Calculated properties

compound & symmetry & system & measured & functional & remark & result \\
\hline
GaAgO$_{2}$ & P6$_{3}$/mmc, #194 & on the lattice of AgAlO2 & unstrained GaAgO2 (3-layer polytype, R-3m): highest zone-centre phonon 674 cm⁻¹ (powder, Raman) & PBEsol & without LO-TO splitting & maximum zone-center phonon frequency (no LO-TO splitting) 760 cm^-1 \\
Ti$_{4}$ScHf$_{3}$Si$_{8}$ & Pm, #6 & +2.4% biaxial strain in the (001) plane, other dimensions held & - & PBEsol & - & mean NN distance 2.549 Å; shortest bond length from Hf to its first coordination sphere 2.681 Å; longest Hf bond length in the first coordination shell 2.906 Å \\
TiPbO$_{2}$Se & P4/mmm, #123 & - & - & vdW-DF-cx & - & incompressibility 116 GPa \\
1T-SnSe$_{2}$ & - & +1.5% uniaxial strain along [11-20] & - & PBE+D3(BJ) & - & elastic strain energy 1.515 meV per atom; stress along the uniaxial loading direction (positive for tension) 1.249 GPa \\
SnSb$_{2}$Te$_{4}$ & - & sheet, +1.5% biaxial strain in its plane & - & LDA & - & harmonic average of the effective mass of holes over crystal directions 0.363 m_0; elastic strain energy 2.857 meV per atom; average in-plane stress σ$_{2D}$ (+ tensile, − compressive) 1.566 N/m \\
rutile TiO2 & P42/mnm & - & highest zone-centre phonon 826 cm⁻¹ (rutile, Raman) & PBE & without LO-TO splitting & maximum zone-center phonon frequency (no LO-TO splitting) 777 cm^-1 \\
cubic AlLaO$_{3}$ & Pm$\bar{3}$m, #221 & +3% uniaxial strain along [111] & unstrained AlLaO3 (Pm-3m): volume 11.11 Å³/atom (diffraction) & PBEsol & - & volume per atom 11 Å³/atom \\
NiAu & R-3m & -3% biaxial strain in the (0001) plane & - & PBE & - & volume per atom 14 Å³/atom \\
Sn$_{2}$Co$_{3}$Mn$_{3}$ & P4mm, #99 & - & - & PBE & not the ground state; doubtful: it includes the strain energy of another functional's geometry & formation enthalpy 0.1 eV per atom \\
Ga$_{3}$AsSb$_{2}$ & Imm2, #44 & +0.5% uniaxial strain along [010] & - & PBE & - & elastic strain energy 0.172 meV per atom; stress along the uniaxial loading direction (positive for tension) 0.410 GPa \\
Nb$_{2}$SrBaO$_{6}$ & P4/mmm, #123 & - & - & MACE-MPA-0 (machine-learned potential) & - & stiffness matrix element C44 54.16 GPa; ν$_{H}$ 0.306; aggregate compressional wave velocity V$_{P}$ 6.554 km/s; polycrystalline transverse sound velocity 3.465 km/s; Debye temperature from elastic constants 479.3 K \\
HfZr$_{3}$O$_{8}$ & Pmm2, #25 & +3% uniaxial strain along [001] & - & r2SCAN & doubtful & harmonic average of the effective mass of holes over crystal directions 1.317 m_0 \\